Calculated properties

PBE predicts that Ba2ZnMoO6 (space group Fm-3m) has an a-axis lattice constant of 8.193 Å, a mass density of 6.425 g/cm^3, a mean nearest-neighbor separation of 2.153 Å and a shortest interatomic distance d_min of 1.939 Å. Measurements on it find a = 8.103 Å.

PBEsol gives the Fe_W defect in MoW2 (space group I4/mmm, No. 139) (1 out of 18) an a-axis lattice constant of 3.132 Å, a unit cell dimension c of 9.403 Å, an average bond length at the dopant site (8 nearest neighbors) of 2.697 Å and a lattice volume change on a per-atom basis of -1.111 %.

PBEsol gives CoPd (space group P-6m2, No. 187) an a-axis lattice constant of 2.658 Å, a unit cell dimension c of 4.193 Å, a mass density of 10.70 g/cm^3, a mean nearest-neighbor separation of 2.598 Å and a shortest interatomic distance d_min of 2.598 Å.

r2SCAN predicts that zinc blende GeSi (space group F-43m, No. 216) has an a-axis lattice constant of 5.545 Å, a mass density of 3.923 g/cm^3, a mean nearest-neighbor separation of 2.401 Å and a mean Si–neighbor distance (4 nearest neighbors) of 2.401 Å.

r2SCAN gives the Ca_K defect (10-fold site) in As2CdK4 (space group R-3m, No. 166) (1 out of 16) an a-axis lattice constant of 5.754 Å, a unit cell dimension c of 27.40 Å, an average bond length at the dopant site (10 nearest neighbors) of 3.647 Å and a lattice volume change on a per-atom basis of -2.766 %.

PBE predicts that AlGaIn4P6 (space group Pm, No. 6) has an a-axis lattice constant of 7.109 Å, a unit-cell parameter b of 4.099 Å and a unit cell dimension c of 10.05 Å.

PBE predicts that Cd substituting for Al in KAlSeTe (space group Fmmm) (1 in 8) has an a-axis lattice constant of 6.920 Å, a unit-cell parameter b of 11.76 Å, a unit cell dimension c of 12.19 Å, an average bond length at the dopant site (4 nearest neighbors) of 2.784 Å and a lattice volume change on a per-atom basis of 0.939 %.

PBE+D3(BJ) gives Se (space group P3_121, No. 152) an a-axis lattice constant of 4.072 Å, a unit cell dimension c of 5.126 Å, a mass density of 5.343 g/cm^3, a mean nearest-neighbor separation of 2.440 Å and a mean Se–neighbor distance (2 nearest neighbors) of 2.440 Å. Measurements on it find a = 4.366, c = 4.959 Å (hexagonal, 298 K) and a density of 4.8 g/cm³ (hexagonal-rhombohedral, gray).

PBEsol gives AlIn2P3 (space group I-4m2, No. 119) an a-axis lattice constant of 4.055 Å, a unit cell dimension c of 17.19 Å, a mass density of 4.107 g/cm^3, a mean nearest-neighbor separation of 2.460 Å and a shortest interatomic distance d_min of 2.395 Å.

PBE predicts that Nb2TiC3 (space group Immm) has an a-axis lattice constant of 3.138 Å, a unit-cell parameter b of 4.434 Å, a unit cell dimension c of 9.410 Å, a mass density of 6.841 g/cm^3, a mean nearest-neighbor separation of 2.201 Å and a shortest interatomic distance d_min of 2.194 Å.

PBE gives F substituting for O in MgZnO2 (space group R-3m) (1 in 14) an a-axis lattice constant of 3.070 Å, a unit cell dimension c of 15.00 Å, an average bond length at the dopant site (6 nearest neighbors) of 2.291 Å and a lattice volume change on a per-atom basis of 3.106 %.

PBE predicts that the Sn_Si defect in Ag2Si2Sr (space group I4/mmm, No. 139) (1 out of 10) has an a-axis lattice constant of 4.452 Å, a unit cell dimension c of 10.63 Å, a mean nearest-neighbor distance d_NN of the dopant site of 2.602 Å and a lattice volume change on a per-atom basis of 2.733 %.

PBE gives the Ge_Al defect in 2H-AlCuO2 (1 out of 8) an a-axis lattice constant of 2.900 Å, a unit cell dimension c of 11.55 Å, an average bond length at the dopant site (6 nearest neighbors) of 1.979 Å and a lattice volume change on a per-atom basis of 2.449 %.

PBEsol gives Cu (space group Fm-3m, No. 225) an a-axis lattice constant of 3.567 Å. Measurements on it find a = 3.615 Å (face-centered cubic, 300 K).

PBE gives the Hf_Y defect in AlO3Y (space group Imma, No. 74) (1 out of 8) an a-axis lattice constant of 5.269 Å, a unit-cell parameter b of 7.441 Å, a unit cell dimension c of 5.274 Å, an average bond length at the dopant site (5 nearest neighbors) of 2.183 Å and a lattice volume change on a per-atom basis of -0.480 %.

PBEsol predicts that GaInO6Zn3 (space group R3m, No. 160) has an a-axis lattice constant of 3.289 Å and a unit cell dimension c of 41.38 Å.